{"compound": "Mg2HgZnO4", "space_group": "Amm2", "system": "(010)-oriented surface, film thickness 15.9 Å", "method": "revPBE+D3(BJ)", "theoretical electronic band gap [eV]": 0.50}
{"compound": "Cs2PbSnCl6", "space_group": "P4/mmm", "method": "DFT-HSE06", "theoretical electronic band gap [eV]": 1.77}
{"compound": "In2NP", "space_group": "P3m1", "method": "DFT-PBE", "theoretical electronic band gap [eV]": 0.00}
{"compound": "HfSSe", "space_group": "C2/m", "system": "sheet, 2 layers", "method": "HSE06@PBE", "theoretical electronic band gap [eV]": 1.31}
{"compound": "CoAgCu3", "space_group": "Imm2", "method": "DFT-PBE", "theoretical electronic band gap [eV]": 0.00}
{"compound": "rutile GeO2", "space_group": "P42/mnm", "method": "PBEsol+D3(BJ)", "theoretical electronic band gap [eV]": 1.67, "experimental value": "band gap 4.68 eV (rutile, 10 K, optical absorption)"}
{"compound": "FeCo3B2", "space_group": "Fmm2", "system": "(110) surface, 7.3 Å film", "method": "DFT-r2SCAN", "theoretical electronic band gap [eV]": 0.00}
{"compound": "silver aluminum telluride (AgAlTe2)", "space_group": "I-42d", "system": "(110)-oriented surface, film thickness 11.0 Å", "method": "HSE06@PBE", "theoretical electronic band gap [eV]": 2.10, "experimental value": "bulk AgAlTe2 (I-42d): band gap 2.27 eV"}